According to PET-OMat-S (machine-learned potential), Co2C (dicobalt carbide) (#58) (-1.5% biaxial strain parallel to (001)) has a V/N of 9.0 Å^3/atom. In experiments on unstrained Co2C (Pnnm), the volume is 9.38 Å³/atom (diffraction).
At the r²SCAN level, RbTaAs2 (#122) shows an E_form of -0.35 eV/atom.
At the GGA-PBEsol level, IrRh2Si2 (#12) shows a V/N of 13.8 Å^3/atom.
According to r²SCAN, SrCd2O3 (#71) has an E_form of -1.76 eV/atom.
According to r²SCAN, Ga5N2P2As (#44) (remark: doubtful) has a direction-averaged hole mass mh (harmonic mean) of 0.235 mₑ.
According to DFT-LDA, Ag2CuPSe4 (I-4) has an E_form of -0.07 eV/atom.
According to WC, MgTaNi2 (#225) (in the unit cell of MgTaRu2) has a magnetic moment of 0.00 μB per atom.
At the GGA-PBEsol level, PbGa2Te4 (Cccm) shows a transverse wave speed cT in a polycrystalline solid of 1.587 km s⁻¹ and a θD from the mean sound velocity of 167.6 K.
According to mBEEF, VTiSi (#129) has a density of states within about 0.2 eV of the Fermi energy of 0.727 states/eV per atom.
According to r²SCAN, HP3-silicon disulfide (remark: without LO-TO splitting) has a highest phonon wavenumber at q = 0 (without LO–TO splitting) of 546 cm^-1. In experiments on SiS2 (bulk chain structure of edge-sharing tetrahedra, Ibam), the highest zone-centre phonon is 630 cm⁻¹ (Raman).
According to optPBE-vdW, Sr4OSe3 (#166) has a minimum optical phonon frequency ω_min at the Γ point (imaginary modes negative) of 56.30 cm^-1.
According to r²SCAN, ordered In0.5Ga0.5Bi (#156) has a density of states within about 0.2 eV of the Fermi energy of 0.060 states/eV per atom.
According to r²SCAN, NaHSe (sodium hydrogen selenide) (#40) has an E_form of -0.70 eV/atom. In experiments on NaHSe (II, R-3m), the formation enthalpy is -27.8 kcal/mol.
According to HSE, CsMgAgS2 (Cmme) (-1.5% biaxial strain in the (010) plane) has a unit-cell parameter a of 6.194 Å, a unit-cell edge length b of 14.50 Å, a length of lattice vector c of 6.169 Å, a volumetric mass density of 3.946 g cm⁻³, a mean nearest-neighbour distance of 2.630 Å and a d_min(S–first shell) of 2.372 Å.
According to rVV10, HSbS2 (#12) has a calculated direct band gap of 1.440 eV.
At the GGA-PBEsol level, Be2ZnHgS4 (#111) shows a calculated direct band gap of 1.877 eV.